Simulation summary

Task: estimate the r²SCAN result for Li2ZnBr4 (lithium zinc bromide) (P-42m, no. 111).
Answer: density 3.470 g/cm³, mean distance to the nearest neighbour 2.456 Å, lattice constant a 5.876 Å, lattice constant c 5.528 Å and mean distance from the Zn site to its 4 nearest neighbours 2.426 Å

Q: What does r²SCAN give for TaWMoN3 (R3, no. 146)?
A: The density is 13.45 g/cm³, the mean distance to the nearest neighbour is 2.188 Å, the lattice constant a is 5.008 Å, the lattice constant c is 8.572 Å and the mean distance from the N site to its 6 nearest neighbours is 2.197 Å.

Experimentally, Au (Fm-3m) has a density of 19.3 g/cm³ (pure).
Task: estimate the GGA-PBEsol result for Au (gold) (I4/mmm, no. 139).
Answer: density 19.06 g/cm³, mean distance to the nearest neighbour 2.834 Å, lattice constant a 3.453 Å, lattice constant c 2.878 Å and mean distance from the Au site to its 12 nearest neighbours 2.945 Å

Q: What does r²SCAN give for ordered Cd0.75Zn0.25Se (I-42m, no. 121)?
A: The density is 5.488 g/cm³, the mean distance to the nearest neighbour is 2.535 Å, the lattice constant a is 6.019 Å, the lattice constant c is 12.00 Å and the mean distance from Cd to its 4 nearest neighbours is 2.653 Å.

Task: estimate the rVV10 result for PrHI2 (P63/mmc).
Answer: density 5.726 g/cm³, mean distance to the nearest neighbour 2.818 Å, lattice constant a 4.146 Å, lattice constant c 15.42 Å and mean distance from the Pr site to its 3 nearest neighbours 2.394 Å

Q: What does r²SCAN give for Ag5Al (P-62m, no. 189)?
A: The density is 9.303 g/cm³, the mean distance to the nearest neighbour is 2.840 Å, the lattice constant a is 4.983 Å, the lattice constant c is 4.701 Å and the mean distance from the Ag site to its 12 nearest neighbours is 2.880 Å.

Task: estimate the r²SCAN result for MoTa3Nb2C3 (P3m1, no. 156).
Answer: density 11.60 g/cm³, mean distance to the nearest neighbour 2.173 Å, lattice constant a 3.111 Å, lattice constant c 14.69 Å and mean distance from the Mo site to its 3 nearest neighbours 2.135 Å

Q: What does r²SCAN give for ZrTiN2 (R-3m)?
A: The density is 6.431 g/cm³, the mean distance to the nearest neighbour is 2.186 Å, the lattice constant a is 3.130 Å, the lattice constant c is 15.26 Å and the mean distance from the N site to its 6 nearest neighbours is 2.211 Å.

Task: estimate the r²SCAN result for Sn4Si5Ge (Imm2).
Answer: density 4.416 g/cm³, mean distance to the nearest neighbour 2.514 Å, lattice constant a 4.158 Å, lattice constant b 4.182 Å, lattice constant c 29.76 Å and mean distance from Si to its 4 nearest neighbours 2.514 Å

Task: estimate the r²SCAN+D3(BJ) result for TiSnS2Te2 (P3m1, no. 156).
Answer: density 5.223 g/cm³, mean distance to the nearest neighbour 2.625 Å, lattice constant a 3.737 Å, lattice constant c 12.78 Å and mean distance from the Ti site to its 3 nearest neighbours 2.429 Å

Q: What does r²SCAN give for Ti3WC2As2 (P3m1, no. 156)?
A: The density is 7.888 g/cm³, the mean distance to the nearest neighbour is 2.274 Å, the lattice constant a is 3.220 Å, the lattice constant c is 11.76 Å and the mean distance from the W site to its 3 nearest neighbours is 2.167 Å.

Q: What does r²SCAN give for LaAuZn (P-6m2, no. 187)?
A: The density is 9.502 g/cm³, the mean distance to the nearest neighbour is 2.867 Å, the lattice constant a is 4.614 Å, the lattice constant c is 3.804 Å and the mean distance from the Au site to its 3 nearest neighbours is 2.664 Å.

Q: What does GGA-PBEsol give for ordered Al0.25In0.75P (Pm-3m, no. 221)?
A: The density is 5.312 g/cm³, the mean distance to the nearest neighbour is 2.685 Å, the lattice constant a is 5.370 Å and the mean distance from the P site to its 6 nearest neighbours is 2.685 Å.

Q: What does r²SCAN give for CaWF6 (P312)?
A: The density is 4.654 g/cm³, the mean distance to the nearest neighbour is 2.004 Å, the lattice constant a is 5.194 Å, the lattice constant c is 5.159 Å and the mean distance from the Ca site to its 6 nearest neighbours is 2.261 Å.

Q: What does r²SCAN give for Hf5Co (P4/mmm, no. 123)?
A: The density is 13.23 g/cm³, the mean distance to the nearest neighbour is 2.923 Å, the lattice constant a is 3.171 Å, the lattice constant c is 11.87 Å and the mean distance from the Hf site to its first shell of neighbours is 3.094 Å.

Task: estimate the r²SCAN result for NaTaF6 (sodium hexafluorotantalate) (P42/mcm, no. 132).
Answer: density 4.826 g/cm³, mean distance to the nearest neighbour 1.957 Å, lattice constant a 4.892 Å, lattice constant c 9.143 Å and mean distance from the Na site to its 4 nearest neighbours 2.298 Å

Q: What does r²SCAN give for Ba2SrIn4O9 (R32, no. 155)?
A: The density is 6.603 g/cm³, the mean distance to the nearest neighbour is 2.242 Å, the lattice constant a is 5.872 Å, the lattice constant c is 24.39 Å and the mean distance from Sr to its 3 nearest neighbours is 2.481 Å.

Q: What does r²SCAN give for Fr2CuAgTiTe4 (C222)?
A: The density is 6.064 g/cm³, the mean distance to the nearest neighbour is 2.940 Å, the lattice constant a is 6.534 Å, the lattice constant b is 15.65 Å, the lattice constant c is 6.297 Å and the mean distance from Cu to its 4 nearest neighbours is 2.625 Å.

Task: estimate the r²SCAN result for TaNi6Tl (P4/mmm, no. 123).
Answer: density 12.22 g/cm³, mean distance to the nearest neighbour 2.553 Å, lattice constant a 3.681 Å, lattice constant c 7.396 Å and mean distance from the Tl site to its 12 nearest neighbours 2.656 Å

Task: estimate the r²SCAN result for Ti3Ru3GeSi2 (P-62m, no. 189).
Answer: density 7.311 g/cm³, mean distance to the nearest neighbour 2.505 Å, lattice constant a 6.427 Å, lattice constant c 3.654 Å and mean distance from the Ru site to its 12 nearest neighbours 2.749 Å

Q: What does GGA-PBEsol give for InLa2 (I4/mmm)?
A: The density is 7.395 g/cm³, the mean distance to the nearest neighbour is 3.346 Å, the lattice constant a is 4.159 Å, the lattice constant c is 10.19 Å and the mean distance from the In site to its 8 nearest neighbours is 3.380 Å.

Task: estimate the r²SCAN result for Zn2As2O7 (C2/c).
Answer: density 4.792 g/cm³, mean distance to the nearest neighbour 1.725 Å, lattice constant a 7.065 Å, lattice constant b 8.388 Å, lattice constant c 9.681 Å and β of the conventional cell 108.4 °

When CaTe (B1, Fm-3m) is measured, the density is 4.33 g/cm³.
Task: estimate the r²SCAN result for CaTe (calcium telluride) (Pmmn, no. 59).
Answer: density 2.948 g/cm³, mean distance to the nearest neighbour 3.052 Å, lattice constant a 5.092 Å, lattice constant b 15.94 Å, lattice constant c 6.984 Å and mean distance from the Ca site to its 4 nearest neighbours 3.065 Å

Q: What does r²SCAN give for CaLa2CuAl3Ge2 (Amm2, no. 38)?
A: The density is 5.105 g/cm³, the mean distance to the nearest neighbour is 2.825 Å, the lattice constant a is 4.368 Å, the lattice constant b is 12.43 Å, the lattice constant c is 7.280 Å and the mean distance from the Cu site to its 9 nearest neighbours is 2.795 Å.

In experiments on BaMoO4 (I41/a), the density is 4.975 g/cm³ (298 K) and a = 5.584, c = 12.822 Å (scheelite, tetragonal, 300 K, powder XRD).
Task: estimate the r²SCAN result for scheelite-type barium molybdate (I41/a, no. 88).
Answer: density 4.913 g/cm³, mean distance to the nearest neighbour 1.937 Å, lattice constant a 5.619 Å, lattice constant c 12.73 Å and mean distance from Ba to its 8 nearest neighbours 2.766 Å

Q: What does r²SCAN give for Na3AgCl3Br (Pm-3m, no. 221)?
A: The density is 3.311 g/cm³, the mean distance to the nearest neighbour is 2.834 Å, the lattice constant a is 5.668 Å, the mean distance from Na to its 6 nearest neighbours is 2.834 Å and the mean distance from Ag to its 6 nearest neighbours is 2.834 Å.

Q: What does r²SCAN give for Ga6N2P2SbAs (P1, no. 1)?
A: The density is 5.312 g/cm³, the mean distance to the nearest neighbour is 2.134 Å, the lattice constant a is 6.427 Å, the lattice constant b is 6.430 Å, the lattice constant c is 6.482 Å and the mean distance from the Ga site to its first shell of neighbours is 2.042 Å.

Q: What does r²SCAN give for SnSe3 (P4/mmm, no. 123)?
A: The density is 6.012 g/cm³, the mean distance to the nearest neighbour is 2.876 Å, the lattice constant a is 4.068 Å, the lattice constant c is 5.937 Å and the mean distance from the Se site to its 6 nearest neighbours is 2.907 Å.

Task: estimate the r²SCAN result for HfMoZrCN2 (Cmcm).
Answer: density 9.727 g/cm³, mean distance to the nearest neighbour 2.213 Å, lattice constant a 4.529 Å, lattice constant b 13.57 Å, lattice constant c 4.507 Å and mean distance from Hf to its 6 nearest neighbours 2.243 Å

Q: What does GGA-PBEsol give for PdGa (Pnma, no. 62)?
A: The density is 9.793 g/cm³, the mean distance to the nearest neighbour is 2.551 Å, the lattice constant a is 5.362 Å, the lattice constant b is 4.212 Å, the lattice constant c is 5.290 Å and the mean distance from the Ga site to its 6 nearest neighbours is 2.609 Å.

In experiments on unstrained ZnS (sphalerite, F-43m), the density is 4.1 g/cm³.
Task: estimate the r²SCAN result for zinc-blende ZnS (F-43m) (-1% uniaxial strain along [001]).
Answer: density 4.151 g/cm³, mean distance to the nearest neighbour 2.331 Å, shortest distance from Zn to its first shell of neighbours 2.331 Å, longest distance from Zn to its first shell of neighbours 2.331 Å and mean transverse strain 0.376 %

Task: estimate the r²SCAN result for Cd2SnSe2Te (C2/m, no. 12).
Answer: density 6.673 g/cm³, mean distance to the nearest neighbour 2.869 Å and mean distance from Cd to its 6 nearest neighbours 2.952 Å